First-principles data

Calculations on MnCaSiS4 (#82) with r²SCAN yield a computed electronic band gap of 1.82 eV.

Calculations on KNa3(N3)4 (P422) with r²SCAN yield a computed electronic band gap of 4.24 eV.

As measured, MoO3 (orthorhombic layered, Pnma) has a band gap of 3.0 eV. Calculations on MoO3 (#40) with r²SCAN+U yield a computed electronic band gap of 1.94 eV.

Calculations on W23Si44Bi8As2 (#12) with r²SCAN yield a computed electronic band gap of 0.00 eV.

Calculations on ordered Sc2Se0.5S2.5 (#47) with G0W0 with spin-orbit coupling yield a computed electronic band gap of 2.41 eV.

With r²SCAN0, we obtain for K2GeO3 (#36) a computed electronic band gap of 6.06 eV.

In the lab, RuP4 (r, CdP4 type, P21/c) shows a band gap of 0.38 eV (powder, 300 to 500 K, thermal gap, twice the resistivity activation energy, resistivity vs temperature). Calculations on RuP4 (P21/c) with HSE yield a computed electronic band gap of 1.84 eV.

With HSE, we obtain for Ca2LaInTe4 (I4/mmm) a computed electronic band gap of 0.29 eV.

Calculations on BiBO3 (#167) with r²SCAN+rVV10 yield a computed electronic band gap of 2.98 eV.

Calculations on Bi2Mg6Al3SbTe6 (P31m) with G0W0 with spin-orbit coupling yield a computed electronic band gap of 1.46 eV.

With GGA-PBEsol, we obtain for Co3Be3SiB2 (P-62m) a computed electronic band gap of 0.00 eV.

With r²SCAN+rVV10, we obtain for BiSrK (#62) a computed electronic band gap of 1.24 eV.

Experimentally, MgF2 (P42/mnm) has a band gap of 12.2 eV. With r²SCAN+U, we obtain for MgF2 (#62) a computed electronic band gap of 7.89 eV.

As measured, NbTe2 (C2/m) has a band gap of 0 eV (a metal, no gap). Calculations on monoclinic NbTe2 (#12) with r²SCAN+rVV10 yield a computed electronic band gap of 0.00 eV.

Measurements on SiO2 (P42/mnm) find an optical gap of 8.75 eV (single crystal, 290 K, optical absorption threshold). Calculations on stishovite (SiO2) with GW (G0W0 from r²SCAN) yield a computed electronic band gap of 9.14 eV.

Calculations on TaTlO3 (#148) with HSE yield a computed electronic band gap of 3.85 eV.

Calculations on BeKHCl2 (#62) with HSE yield a computed electronic band gap of 6.71 eV.

With HSE, we obtain for Lu3NaSi2O9 (#14) a computed electronic band gap of 5.71 eV.

Calculations on Ta3VMo2Si12 (C222) with r²SCAN yield a computed electronic band gap of 0.00 eV.

With HSE, we obtain for InRuCoZr (#216) a computed electronic band gap of 0.00 eV.

Calculations on TeSeO4 (#4) with HSE yield a computed electronic band gap of 4.22 eV.

Calculations on ScHSe (P-6m2) with TASK yield a computed electronic band gap of 1.40 eV.

Calculations on nasonite (Pb6Ca4Si6O21Cl2) with HSE yield a computed electronic band gap of 4.52 eV.

Calculations on CoTmH3 (#63) with r²SCAN (remark: 4f levels left out) yield a computed electronic band gap of 0.25 eV.